First-principles data

crystal & symmetry & theory & atomic volume [Å3/atom] & measured \\
\hline
FeMg7Li8Rb8O16 & Cm, No. 8 & DFT (r2SCAN) & 14 & - \\
NbBi3O7 & C222_1, No. 20 & r2SCAN+rVV10 & 15 & - \\
Zn2CaAs2 & P-3m1, No. 164 & HSE06+D3 & 20 & volume 21.03 Å³/atom (diffraction) \\
Ir2Cd2O7 & Fd-3m, No. 227 & DFT (PBEsol) & 12 & - \\
Pt2AgH2 & I4/mmm & DFT (r2SCAN) & 11 & - \\
GaBi3Si6O18 & P3, No. 143 & r2SCANh & 14 & - \\
orthorhombic SnCa2 & - & DFT (r2SCAN) & 32 & - \\
NaCaBN2 & Pnma & DFT (r2SCAN) & 14 & - \\
LuIn8Ga16Al7O48 & C2 & r2SCANh & 11 & - \\
SnCl2F2 & C2/c, No. 15 & r2SCAN+rVV10 & 22 & - \\
Al3LaSrO7 & Cmm2, No. 35 & DFT (r2SCAN) & 14 & - \\
Hg5Gd & P-62m, No. 189 & DFT (r2SCAN) & 24 & - \\
Hf4CaN5 & I4/m, No. 87 & DFT (r2SCAN) & 12 & - \\
Ti6CN2 & C2/m, No. 12 & DFT (r2SCAN) & 13 & - \\
Mg2SrN2 & P-3m1, No. 164 & hybrid DFT (HSE06) & 14 & - \\
CdSb2S4 & C2/m, No. 12 & r2SCAN+rVV10 & 25 & - \\
NiTiY & P4/nmm, No. 129 & DFT (r2SCAN) & 19 & - \\
TaCoIr & P63/mmc & DFT (r2SCAN) & 14 & - \\
AlZnSbTe & R3m, No. 160 & DFT (r2SCAN) & 29 & - \\
PdGa6 & Cmcm & DFT (r2SCAN) & 18 & - \\
InAl15C8S8 & C2 & r2SCANh & 15 & - \\
hexagonal Y2O3 & P-3m1, No. 164 & DFT (r2SCAN) & 14 & Y2O3 (Ia-3): volume 14.90 Å³/atom (295 K, diffraction) \\
Ti2K2O5 & C2/m, No. 12 & hybrid DFT (HSE06) & 16 & - \\
Ni5Mn2Ge & P4/mmm, No. 123 & DFT (r2SCAN) & 11 & - \\